Simulation summary

BaLa₂ZnO₅ (space group I4/mcm, no. 140)
functional: DFT (r2SCAN)
lattice thermal conductivity along a at 300 K by the Boltzmann equation in r2SCAN: 2.38 W/(m K)
lattice thermal conductivity along b at 300 K by the Boltzmann equation in r2SCAN: 2.38 W/(m K)
lattice thermal conductivity along c at 300 K by the Boltzmann equation in r2SCAN: 2.79 W/(m K)
free path beyond which half of the heat is carried at 300 K by the Boltzmann equation in r2SCAN: 15.5 nm
mean lattice thermal conductivity with one isotope of each element at 300 K by the Boltzmann equation in r2SCAN: 2.52 W/(m K)
share of the heat-carrying phonons' scattering that is by four-phonon collisions at 300 K by the Boltzmann equation in r2SCAN: 10.7 %

SrCaGe (space group Pnma, no. 62)
functional: DFT (r2SCAN)
lattice thermal conductivity along a at 300 K by the Boltzmann equation in r2SCAN: 1.71 W/(m K)
lattice thermal conductivity along b at 300 K by the Boltzmann equation in r2SCAN: 1.89 W/(m K)
lattice thermal conductivity along c at 300 K by the Boltzmann equation in r2SCAN: 1.88 W/(m K)
free path beyond which half of the heat is carried at 300 K by the Boltzmann equation in r2SCAN: 18.1 nm
mean lattice thermal conductivity with one isotope of each element at 300 K by the Boltzmann equation in r2SCAN: 1.86 W/(m K)
share of the heat-carrying phonons' scattering that is by four-phonon collisions at 300 K by the Boltzmann equation in r2SCAN: 9.9 %

Th₃N₄ (space group R3̄m, no. 166)
functional: DFT (r2SCAN)
lattice thermal conductivity along a at 300 K by the Boltzmann equation in r2SCAN: 5.95 W/(m K)
lattice thermal conductivity along b at 300 K by the Boltzmann equation in r2SCAN: 5.95 W/(m K)
lattice thermal conductivity along c at 300 K by the Boltzmann equation in r2SCAN: 4.57 W/(m K)
free path beyond which half of the heat is carried at 300 K by the Boltzmann equation in r2SCAN: 27.5 nm
mean lattice thermal conductivity with one isotope of each element at 300 K by the Boltzmann equation in r2SCAN: 5.49 W/(m K)
share of the heat-carrying phonons' scattering that is by four-phonon collisions at 300 K by the Boltzmann equation in r2SCAN: 10.0 %

NdYBr₃ (space group C2/m, no. 12)
functional: r²SCAN+rVV10
lattice thermal conductivity along a at 300 K by the Boltzmann equation in r2SCAN: 1.29 W/(m K)
lattice thermal conductivity along b at 300 K by the Boltzmann equation in r2SCAN: 4.08 W/(m K)
lattice thermal conductivity along c at 300 K by the Boltzmann equation in r2SCAN: 1.55 W/(m K)
free path beyond which half of the heat is carried at 300 K by the Boltzmann equation in r2SCAN: 21.0 nm
mean lattice thermal conductivity with one isotope of each element at 300 K by the Boltzmann equation in r2SCAN: 2.54 W/(m K)
share of the heat-carrying phonons' scattering that is by four-phonon collisions at 300 K by the Boltzmann equation in r2SCAN: 8.0 %

ordered Mg₀.₅Hg₀.₅O (space group R3̄m, no. 166)
functional: DFT (r2SCAN)
lattice thermal conductivity along a at 300 K by the Boltzmann equation in r2SCAN: 18.07 W/(m K)
lattice thermal conductivity along b at 300 K by the Boltzmann equation in r2SCAN: 18.07 W/(m K)
lattice thermal conductivity along c at 300 K by the Boltzmann equation in r2SCAN: 28.94 W/(m K)
free path beyond which half of the heat is carried at 300 K by the Boltzmann equation in r2SCAN: 40.5 nm
mean lattice thermal conductivity with one isotope of each element at 300 K by the Boltzmann equation in r2SCAN: 22.16 W/(m K)
share of the heat-carrying phonons' scattering that is by four-phonon collisions at 300 K by the Boltzmann equation in r2SCAN: 8.3 %

La₂(CN₂)₃ (space group C2/m, no. 12)
functional: DFT (r2SCAN)
lattice thermal conductivity along a at 300 K by the Boltzmann equation in r2SCAN: 3.42 W/(m K)
lattice thermal conductivity along b at 300 K by the Boltzmann equation in r2SCAN: 4.36 W/(m K)
lattice thermal conductivity along c at 300 K by the Boltzmann equation in r2SCAN: 7.58 W/(m K)
free path beyond which half of the heat is carried at 300 K by the Boltzmann equation in r2SCAN: 29.6 nm
mean lattice thermal conductivity with one isotope of each element at 300 K by the Boltzmann equation in r2SCAN: 5.15 W/(m K)
share of the heat-carrying phonons' scattering that is by four-phonon collisions at 300 K by the Boltzmann equation in r2SCAN: 19.5 %

ordered Hg₀.₅Zn₀.₅Te₀.₅Se₀.₅ (space group R3m, no. 160)
functional: r²SCAN+rVV10
lattice thermal conductivity along a at 300 K by the Boltzmann equation in r2SCAN: 1.66 W/(m K)
lattice thermal conductivity along b at 300 K by the Boltzmann equation in r2SCAN: 1.66 W/(m K)
lattice thermal conductivity along c at 300 K by the Boltzmann equation in r2SCAN: 0.91 W/(m K)
free path beyond which half of the heat is carried at 300 K by the Boltzmann equation in r2SCAN: 11.5 nm
mean lattice thermal conductivity with one isotope of each element at 300 K by the Boltzmann equation in r2SCAN: 1.42 W/(m K)
share of the heat-carrying phonons' scattering that is by four-phonon collisions at 300 K by the Boltzmann equation in r2SCAN: 37.2 %

CuTh₄Se₃ (space group I4/mmm, no. 139)
functional: r²SCAN+rVV10
remark: without scattering by electrons; metallic, and in good metals electrons carry most of the heat; the lattice part leaves out scattering by electrons, so may be too high
lattice thermal conductivity along a at 300 K by the Boltzmann equation in r2SCAN: 26.86 W/(m K)
lattice thermal conductivity along b at 300 K by the Boltzmann equation in r2SCAN: 26.86 W/(m K)
lattice thermal conductivity along c at 300 K by the Boltzmann equation in r2SCAN: 14.65 W/(m K)
mean lattice thermal conductivity with one isotope of each element at 300 K by the Boltzmann equation in r2SCAN: 22.97 W/(m K)
lattice thermal conductivity in its best direction at 300 K by the Boltzmann equation in r2SCAN: 26.86 W/(m K)

EuGd2Te4 (space group P2/m)
functional: DFT (r2SCAN)
remark: without scattering by electrons or spins
lattice thermal conductivity along a at 300 K by the Boltzmann equation in r2SCAN: 3.23 W/(m K)
lattice thermal conductivity along b at 300 K by the Boltzmann equation in r2SCAN: 3.95 W/(m K)
lattice thermal conductivity along c at 300 K by the Boltzmann equation in r2SCAN: 2.66 W/(m K)
mean lattice thermal conductivity with one isotope of each element at 300 K by the Boltzmann equation in r2SCAN: 3.23 W/(m K)
lattice thermal conductivity in its best direction at 300 K by the Boltzmann equation in r2SCAN: 3.95 W/(m K)

CaZnSn₂As₄ (space group I4̄, no. 82)
functional: r²SCAN+rVV10
lattice thermal conductivity along a at 300 K by the Boltzmann equation in r2SCAN: 1.67 W/(m K)
lattice thermal conductivity along b at 300 K by the Boltzmann equation in r2SCAN: 1.67 W/(m K)
lattice thermal conductivity along c at 300 K by the Boltzmann equation in r2SCAN: 1.45 W/(m K)
free path beyond which half of the heat is carried at 300 K by the Boltzmann equation in r2SCAN: 7.0 nm
mean lattice thermal conductivity with one isotope of each element at 300 K by the Boltzmann equation in r2SCAN: 1.60 W/(m K)
share of the heat-carrying phonons' scattering that is by four-phonon collisions at 300 K by the Boltzmann equation in r2SCAN: 13.2 %

AgMg₂InTe₄ (space group I4̄2m, no. 121)
functional: DFT (r2SCAN)
lattice thermal conductivity along a at 300 K by the Boltzmann equation in r2SCAN: 2.86 W/(m K)
lattice thermal conductivity along b at 300 K by the Boltzmann equation in r2SCAN: 2.86 W/(m K)
lattice thermal conductivity along c at 300 K by the Boltzmann equation in r2SCAN: 2.68 W/(m K)
free path beyond which half of the heat is carried at 300 K by the Boltzmann equation in r2SCAN: 96.7 nm
mean lattice thermal conductivity with one isotope of each element at 300 K by the Boltzmann equation in r2SCAN: 2.84 W/(m K)
share of the heat-carrying phonons' scattering that is by four-phonon collisions at 300 K by the Boltzmann equation in r2SCAN: 27.4 %

AgInSnSe₄ (space group I4̄, no. 82)
functional: r²SCAN+rVV10
lattice thermal conductivity along a at 300 K by the Boltzmann equation in r2SCAN: 2.00 W/(m K)
lattice thermal conductivity along b at 300 K by the Boltzmann equation in r2SCAN: 2.00 W/(m K)
lattice thermal conductivity along c at 300 K by the Boltzmann equation in r2SCAN: 2.04 W/(m K)
free path beyond which half of the heat is carried at 300 K by the Boltzmann equation in r2SCAN: 61.8 nm
mean lattice thermal conductivity with one isotope of each element at 300 K by the Boltzmann equation in r2SCAN: 2.03 W/(m K)
share of the heat-carrying phonons' scattering that is by four-phonon collisions at 300 K by the Boltzmann equation in r2SCAN: 19.2 %
observed: AgInSnSe4 (alloy, I-42d): thermal conductivity 0.47 W/(m K) (295 K)

Bi4SnTe7 (space group P-3m1)
functional: r²SCAN+rVV10
lattice thermal conductivity along a at 300 K by the Boltzmann equation in r2SCAN: 1.64 W/(m K)
lattice thermal conductivity along b at 300 K by the Boltzmann equation in r2SCAN: 1.64 W/(m K)
lattice thermal conductivity along c at 300 K by the Boltzmann equation in r2SCAN: 0.57 W/(m K)
free path beyond which half of the heat is carried at 300 K by the Boltzmann equation in r2SCAN: 21.6 nm
mean lattice thermal conductivity with one isotope of each element at 300 K by the Boltzmann equation in r2SCAN: 1.29 W/(m K)
share of the heat-carrying phonons' scattering that is by four-phonon collisions at 300 K by the Boltzmann equation in r2SCAN: 8.4 %

Ac5Rh2O12 (space group C2/m)
functional: DFT (r2SCAN)
remark: without scattering by spins
lattice thermal conductivity along a at 300 K by the Boltzmann equation in r2SCAN: 6.61 W/(m K)
lattice thermal conductivity along b at 300 K by the Boltzmann equation in r2SCAN: 10.18 W/(m K)
lattice thermal conductivity along c at 300 K by the Boltzmann equation in r2SCAN: 5.55 W/(m K)
mean lattice thermal conductivity with one isotope of each element at 300 K by the Boltzmann equation in r2SCAN: 7.52 W/(m K)
lattice thermal conductivity in its best direction at 300 K by the Boltzmann equation in r2SCAN: 10.18 W/(m K)

In7AlP8 (space group F-43m)
functional: r²SCAN+rVV10
lattice thermal conductivity along a at 300 K by the Boltzmann equation in r2SCAN: 35.25 W/(m K)
lattice thermal conductivity along b at 300 K by the Boltzmann equation in r2SCAN: 35.25 W/(m K)
lattice thermal conductivity along c at 300 K by the Boltzmann equation in r2SCAN: 35.25 W/(m K)
free path beyond which half of the heat is carried at 300 K by the Boltzmann equation in r2SCAN: 487.0 nm
mean lattice thermal conductivity with one isotope of each element at 300 K by the Boltzmann equation in r2SCAN: 35.72 W/(m K)
share of the heat-carrying phonons' scattering that is by four-phonon collisions at 300 K by the Boltzmann equation in r2SCAN: 18.4 %

monoclinic Dy2O3 (space group C2/m)
functional: DFT (r2SCAN)
lattice thermal conductivity along a at 300 K by the Boltzmann equation in r2SCAN: 3.69 W/(m K)
lattice thermal conductivity along b at 300 K by the Boltzmann equation in r2SCAN: 4.57 W/(m K)
lattice thermal conductivity along c at 300 K by the Boltzmann equation in r2SCAN: 3.43 W/(m K)
free path beyond which half of the heat is carried at 300 K by the Boltzmann equation in r2SCAN: 27.9 nm
mean lattice thermal conductivity with one isotope of each element at 300 K by the Boltzmann equation in r2SCAN: 3.91 W/(m K)
share of the heat-carrying phonons' scattering that is by four-phonon collisions in r2SCAN at 300 K: 10.8 %